Computed values

In experiments on unstrained SrTiO3 (cubic perovskite, Pm-3m), the smallest direct gap is 3.77 eV (single crystal, 300 K, spectroscopic ellipsometry). Within GW (G₀W₀@PBE), cubic perovskite SrTiO₃ (-0.5% uniaxial strain along [001]) is found to have a calculated minimum vertical band gap of 3.670 eV. CuCdS₂ in C2/m was studied in DFT (PBEsol), where its Cd-site bond length averaged over the 6 nearest neighbours equals 2.714 Å. ordered Zr₀.₅Ti₀.₅O₂ in I4̄m2 (+1% uniaxial strain along [110]) was studied in SevenNet-l3i5 (machine-learned potential), where its strain energy equals 0.469 meV per atom and its uniaxial stress (tension positive) equals 1.148 GPa. clinopyroxene MgGeO₃ (+2.4% uniaxial strain along [001]) was studied in rigid-ion Morse (force field), where its strain energy equals -2.502 meV per atom and its uniaxial stress (tension positive) equals -2.362 GPa.